| Crystal | Space group | Case | Functional | Result | expt. |
|---|---|---|---|---|---|
| 2H-NbS₂ | P6₃/mmc, #194 | +2.25% isotropic strain within the (0001) plane | r²SCAN+D3(BJ) | length of lattice vector a 3.406 Å; length of lattice vector c 11.80 Å; D_calc 4.400 g/cm³; mean NN distance 2.489 Å; shortest S–neighbor distance in the first coordination shell 2.489 Å; longest S–neighbour distance in the first coordination sphere 2.489 Å | unstrained NbS2 (hexagonal, P63/mmc): density 4.41 g/cm³; unstrained NbS2 (hexagonal, two-layer, P63/mmc): a = 3.31, c = 11.89 Å |
| HfPt2Se4Te2 | Cm | -2% biaxial strain in the (001) plane | r²SCAN+D3(BJ) | length of lattice vector a 18.71 Å; lattice parameter b 3.728 Å; length of lattice vector c 6.187 Å; D_calc 8.772 g/cm³; mean NN distance 2.567 Å; shortest Te–neighbor distance in the first coordination shell 2.614 Å | - |
| orthorhombic La₃Pd₄Cu₄ | Immm, #71 | - | r2SCAN | length of lattice vector a 4.247 Å; lattice parameter b 7.044 Å; length of lattice vector c 14.33 Å; D_calc 8.495 g/cm³; mean NN distance 2.696 Å; shortest La–neighbor distance in the first coordination shell 3.009 Å | - |
| orthorhombic YNiS₃ | Pnma, #62 | -2% isotropic strain within the (001) plane | PBEsol | length of lattice vector a 6.721 Å; lattice parameter b 8.710 Å; length of lattice vector c 5.817 Å; D_calc 4.755 g/cm³; mean NN distance 2.381 Å; shortest Ni–neighbor distance in the first coordination shell 2.280 Å | - |
| RhCu5 | C2/m | - | r2SCAN | length of lattice vector a 7.992 Å; lattice parameter b 3.664 Å; length of lattice vector c 5.122 Å; D_calc 9.731 g/cm³; mean NN distance 2.528 Å; angle β between the conventional lattice vectors a and c 106.8 ° | - |
| orthorhombic NbRuIrCu | Pmmm, #47 | +1.2% isotropic strain within the (001) plane | r2SCAN | length of lattice vector a 3.661 Å; lattice parameter b 3.969 Å; length of lattice vector c 3.953 Å; D_calc 13.00 g/cm³; mean NN distance 2.694 Å; shortest Nb–neighbor distance in the first coordination shell 2.694 Å | - |
| tetragonal PtZn₈ | I4/mmm, #139 | -1% isotropic strain within the (001) plane | r2SCAN | length of lattice vector a 8.082 Å; length of lattice vector c 3.837 Å; D_calc 9.515 g/cm³; mean NN distance 2.686 Å; shortest Zn–neighbor distance in the first coordination shell 2.674 Å; longest Zn–neighbour distance in the first coordination sphere 2.709 Å | - |
| trigonal W₂VS₄Se₂ | P3m1, #156 | FM spin arrangement | rev-vdW-DF2 | length of lattice vector a 3.207 Å; length of lattice vector c 19.32 Å; D_calc 6.802 g/cm³; mean NN distance 2.438 Å | - |
| monoclinic CrRu₂Rh₆ | C2/m, #12 | - | r2SCAN | length of lattice vector a 13.93 Å; lattice parameter b 2.683 Å; length of lattice vector c 6.665 Å; D_calc 11.97 g/cm³; mean NN distance 2.607 Å; angle β between the conventional lattice vectors a and c 103.7 ° | - |
| hexagonal MnTe | P6₃/mmc, #194 | +1% isotropic strain within the (0001) plane | PBEsol | length of lattice vector a 4.029 Å; D_calc 6.971 g/cm³; mean NN distance 2.793 Å; shortest Te–neighbor distance in the first coordination shell 2.793 Å; longest Te–neighbour distance in the first coordination sphere 2.793 Å; strain perpendicular to the (0001) plane -0.864 % | unstrained MnTe (NiAs type (B8), P63/mmc): a = 4.146, c = 6.709 Å (X-ray diffraction); unstrained MnTe (hexagonal, P63/mmc): density 6 g/cm³ (298 K) |
| monoclinic InAl₅As₅Sb | Cm, #8 | - | HSE06 | length of lattice vector a 13.67 Å; lattice parameter b 4.117 Å; length of lattice vector c 11.66 Å; D_calc 4.175 g/cm³; mean NN distance 2.484 Å; angle β between the conventional lattice vectors a and c 115.3 ° | - |
| C14H24Si2 | C2/m | - | HSE06+D3 | length of lattice vector a 13.92 Å; lattice parameter b 10.51 Å; D_calc 1.057 g/cm³; mean NN distance 1.133 Å; angle β between the conventional lattice vectors a and c 107.1 ° | a = 14.083, b = 10.649, c = 5.723 Å (single crystal, 173 K, single-crystal X-ray diffraction, on the paper's own axes) |
| triclinic ordered Cs₂Tl₂Te₂Se₀.₅S₀.₅ | P-1, #2 | - | r2SCAN | length of lattice vector a 8.311 Å; lattice parameter b 8.651 Å; length of lattice vector c 9.802 Å; D_calc 5.400 g/cm³; mean NN distance 3.042 Å; shortest S–neighbor distance in the first coordination shell 2.644 Å | - |
| LuWO4 | I41/a | - | r2SCAN | length of lattice vector a 5.165 Å; length of lattice vector c 10.82 Å; D_calc 9.731 g/cm³; mean NN distance 1.931 Å | - |
| triclinic C₄H₉NO₂Se | P-1, #2 | -0.5% strain applied along the [010] axis | r²SCAN+D3(BJ) | length of lattice vector a 5.188 Å; lattice parameter b 5.436 Å; length of lattice vector c 11.48 Å; D_calc 2.014 g/cm³; mean NN distance 1.152 Å; shortest Se–neighbor distance in the first coordination shell 1.468 Å | - |
| trigonal Sr₃Ta₂TiO₉ | P-3m1, #164 | - | r2SCAN | length of lattice vector a 5.649 Å; length of lattice vector c 6.925 Å; D_calc 7.085 g/cm³; mean NN distance 2.152 Å | - |
| orthorhombic PbSnS₂ | Amm2, #38 | +0.5% isotropic strain within the (001) plane | r²SCAN+rVV10 | length of lattice vector a 4.168 Å; lattice parameter b 4.122 Å; length of lattice vector c 11.62 Å; D_calc 6.489 g/cm³; mean NN distance 2.631 Å; shortest S–neighbor distance in the first coordination shell 2.522 Å | unstrained PbSnS2 (teallite, GeS type, Pnma): density 6.501 g/cm³ (298 K, X-ray diffraction) |
| rhombohedral KAgCl₃ | R-3c, #167 | -0.8% isotropic strain within the (0001) plane | r2SCAN | length of lattice vector a 7.102 Å; length of lattice vector c 17.45 Å; D_calc 3.311 g/cm³; mean NN distance 2.675 Å; shortest Ag–neighbor distance in the first coordination shell 2.531 Å; longest Ag–neighbour distance in the first coordination sphere 2.531 Å | - |
| μ-Nb6Co7 | R-3m | +1% uniaxial strain along [0001] | PBEsol | length of lattice vector a 4.794 Å; length of lattice vector c 25.93 Å; D_calc 9.363 g/cm³; mean NN distance 2.505 Å; shortest Nb–neighbor distance in the first coordination shell 2.612 Å; longest Nb–neighbour distance in the first coordination sphere 3.086 Å | - |
| SrGeP2O8 | C2/m | - | r2SCAN | length of lattice vector a 7.852 Å; lattice parameter b 5.088 Å; length of lattice vector c 7.353 Å; D_calc 3.970 g/cm³; mean NN distance 1.642 Å; angle β between the conventional lattice vectors a and c 94.32 ° | - |
| triclinic C₇H₇ClO₄ | P-1, #2 | at 1 gigapascals | r²SCAN+D3(BJ) | length of lattice vector a 3.556 Å; lattice parameter b 8.005 Å; D_calc 1.781 g/cm³; mean NN distance 1.147 Å; shortest H–neighbor distance in the first coordination shell 0.973 Å; longest H–neighbour distance in the first coordination sphere 1.082 Å | C7H7ClO4 (P-1): a = 3.729, b = 8.243, c = 13.056 Å (single crystal, 120 K, single-crystal diffraction, on the paper's own axes) |
| tetragonal Li₄OBr₂ | I4/mmm, #139 | -1% isotropic strain within the (110) plane | HSE06 | length of lattice vector a 3.893 Å; length of lattice vector c 13.66 Å; D_calc 3.267 g/cm³; mean NN distance 2.144 Å; shortest Li–neighbor distance in the first coordination shell 1.880 Å; longest Li–neighbour distance in the first coordination sphere 1.946 Å | - |
| rhombohedral Sc₂Co₃Ga | R-3m, #166 | - | r2SCAN | length of lattice vector a 5.014 Å; length of lattice vector c 11.48 Å; D_calc 6.708 g/cm³; mean NN distance 2.529 Å | - |
| Ba2HfNbO6 | Fm-3m | +1% biaxial strain in the (111) plane | r2SCAN | length of lattice vector a 8.295 Å; D_calc 7.473 g/cm³; mean NN distance 2.228 Å; shortest O–neighbor distance in the first coordination shell 2.052 Å; longest O–neighbour distance in the first coordination sphere 2.096 Å; strain perpendicular to the (111) plane -0.793 % | - |